Simulation summary

1. YHBrI (space group P63mc), at 2 GPa: rVV10 (remark: without LO-TO splitting) highest phonon wavenumber at q = 0 (without LO–TO splitting) 1036 1/cm
2. Ga2AlN3 (gallium aluminum nitride) (space group I-4m2), at p = 5 GPa: PBEsol+D3(BJ) computed smallest valence-to-conduction band gap at the same k-point 2.649 eV; vs observed: Ga2AlN3 (alloy, P63mc): band gap = 4.09 eV (film, photoluminescence peak)
3. Ba2SiO4 (space group I4/mmm): rMS-RPBEl formation energy -2.5 eV/atom; vs observed: Ba2SiO4 (Pnma): formation enthalpy = -2287.8 kJ/mol (298 K)
4. Ba3SrGa4Si4 (barium strontium gallium silicide) (space group P-6m2), uniaxially strained by -0.75% along [0001]: DFT (PBEsol) D(E) averaged from about 0.4 eV below to about 0.4 eV above EF 0.458 states/eV per atom, strain energy 0.324 meV atom⁻¹, uniaxial stress σ (positive in tension) -0.575 GPa
5. Al5N4Sb (space group R3m): vdW-DF-cx D(E) averaged from about 0.2 eV below to about 0.2 eV above EF 0.100 states/eV per atom
6. TeSe2 (space group C2), uniaxial ε_[010] = -3%, ε⊥ = 0: rVV10 (remark: doubtful: it relaxed to a cell whose proportions differ from the given one's by over 8%) computed E_gap 0.3 eV
7. CuAgAl2S2Se2 (space group P1): PBEsol0 computed E_gap 3.2 eV
8. LaRh2Si2C (space group I4/mmm): hybrid DFT (HSE06) lowest zone-centre optic mode frequency (negative when imaginary) 100.5 1/cm
9. Zr3S4Te2 (space group P-3m1): rVV10 V/N 26 Å³ per atom
10. KTlBr2 (potassium thallium bromide) (space group P4/mmm): DFT (r2SCAN) bulk modulus 18 GPa
11. CsScBiH (cesium scandium bismuth hydride) (space group P3m1): SG4 lowest zone-centre optic mode frequency (negative when imaginary) 47.33 1/cm
12. LiCaP (lithium calcium phosphide) (space group P-6m2): DFT (r2SCAN) V/N 20 Å³ per atom
13. intermetallic PtAu (space group R-3m): MACE-MPA-0 (machine-learned potential) lowest zone-centre optic mode frequency (negative when imaginary) 60.56 1/cm
14. MgScNO (space group Pmma): r2SCAN+D3(BJ)-ATM V/N 12 Å³ per atom
15. Cs3RbNa2P2 (space group P3m1): B3PW91 computed smallest valence-to-conduction band gap at the same k-point 1.404 eV
16. PbCd4SeTe4 (space group I4/mmm): PET-MAD-S 1.6 (machine-learned potential) V/N 28 Å³ per atom
17. CdZn2HgSeTe3 (space group Cm): DFT (LDA) (remark: doubtful: it includes the strain energy of another functional's geometry) formation energy referenced to the R3m phases of CdHg3SeTe3 and CdZn3SeTe3 4.682 meV atom⁻¹
18. ZnAl2O4 (zinc aluminum oxide) (space group Imma): DFT (PBEsol) (remark: without LO-TO splitting) highest phonon wavenumber at q = 0 (without LO–TO splitting) 738 1/cm; vs observed: ZnAl2O4 (Fd-3m): highest zone-centre phonon = 758 cm⁻¹ (single crystal, Raman)
19. LaZrNbO6 (lanthanum zirconium niobium oxide) (space group P312): DFT (LDA) formation energy -3.6 eV/atom
20. ordered SrTe0.25Se0.75 (space group R-3m), in the Ba4TeSe3 lattice: DFT (r2SCAN) static dielectric constant ε0 17
21. intermetallic CuAl (space group Pm-3m): HISS (remark: without LO-TO splitting) highest phonon wavenumber at q = 0 (without LO–TO splitting) 250 1/cm
22. intermetallic VMoPt4 (space group Pmmm): HISS computed E_gap 0.0 eV
23. TiRh7 (space group Fm-3m): hybrid DFT (HSE06) bulk modulus 279 GPa
24. NiSe2 (nickel selenide) (space group P-3m1), +1.2% isotropic strain within the (0001) plane: r2SCAN+D3(BJ) (remark: without LO-TO splitting) highest phonon wavenumber at q = 0 (without LO–TO splitting) 270 1/cm
25. YNi2Cu4 (space group I4/mmm): DFT (r2SCAN) D_calc 8.215 g/cm³, mean nearest-neighbour distance 2.450 Å, lattice constant a 6.223 Å, c 4.808 Å, average distance from the Cu site to its 11 nearest neighbors 2.621 Å
26. Cd5Hg2S6Se (space group Imm2), uniaxially strained by +2% along [100]: hybrid DFT (HSE06) largest Se–ligand distance in the first coordination shell 2.657 Å, mean lateral strain ε_lat -0.717 %
27. K2SeI4 (space group I4/mmm), [001]–[110] shear strain: +3.38%: DFT (PBEsol) static dielectric constant ε0 9
28. LuMoN3 (lutetium molybdenum nitride) (space group Cmcm): DFT (PBEsol) (remark: doubtful) average high-frequency dielectric constant 10.31, direction-averaged lattice contribution to the thermal conductivity at 300 K 12.52 W m⁻¹ K⁻¹, isotopically pure lattice thermal conductivity κ_pure at 300 K, averaged over x, y and z 12.65 W m⁻¹ K⁻¹, orientationally averaged refractive index in the long-wavelength limit 3.211
29. ZrGeO4 (space group I4_1/a), +4.5% isotropic strain within the (001) plane: DD-r2SCANH computed E_gap 5.9 eV
30. BaIn2TeSe3 (space group C2), -3% isotropic strain within the (100) plane: DFT (r2SCAN) computed smallest valence-to-conduction band gap at the same k-point 2.051 eV
31. intermetallic Au2In3Ag (space group R3m): TPSS (remark: doubtful: it includes the strain energy of another functional's geometry) formation energy -0.1 eV/atom
32. intermetallic Ti4RhPd (space group P4/mmm): hybrid DFT (HSE06) formation energy -0.6 eV/atom